According to PBEsol, CrB-type niobium monoboride (Cmcm, no. 63) (+1% uniaxial deformation along [010]) has a resistivity at 300 K of 9 μΩ cm. Measurements on unstrained NbB (Cmcm) find a resistivity of 64.5 μΩ cm (293 K, compiled value from a 1956 measurement).
At the PBEsol level, CsCl-type ZrRu (biaxially strained by +3% in the (001) plane, cell otherwise fixed) shows a resistivity at 300 K of 8 μΩ cm.
At the r²SCAN level, rock-salt LaS (Fm-3m) (at 1.5 GPa) shows a resistivity at 300 K of 17 μΩ cm. Measurements on LaS (NaCl type, Fm-3m) at ambient pressure find a resistivity of 30 μΩ cm.
According to r²SCAN, tetragonal TaRu2Al (P4/mmm, no. 123) has a resistivity at 300 K of 11 μΩ cm.